Calculated properties

1. Sc3Zr (I4/mmm): r²SCAN+SOC V/N 24.1 Å³/atom
2. α-Ti, +1.5% equibiaxial strain in (10-10): MS1 V/N 17.6 Å³/atom [expt.: unstrained Ti (P63/mmc): volume 17.64 Å³/atom (diffraction)]